Simulation summary

| Compound | Space group | Case | lab value | Functional | Atomic volume [Å^3/atom] |
|---|---|---|---|---|---|
| L12 Pt3Sn | Pm-3m | +2% uniaxial strain along [111] | unstrained Pt3Sn (Pm-3m): volume 16.00 Å³/atom (diffraction) | AM05 | 16.1 |